DFT results

Measurements on Nb3Os (Pm-3n) find a volume of 16.79 Å³/atom (diffraction). PET-OMat-S (machine-learned potential) predicts that A15 Nb3Os [Pm-3n] has an average volume per atom of 17.4 Å³ per atom.

When PbS (Fm-3m) is measured, the volume is 25.98 Å³/atom (200 K, diffraction). LDA predicts that galena (lead sulphide) [Fm-3m] has an average volume per atom of 24.9 Å³ per atom.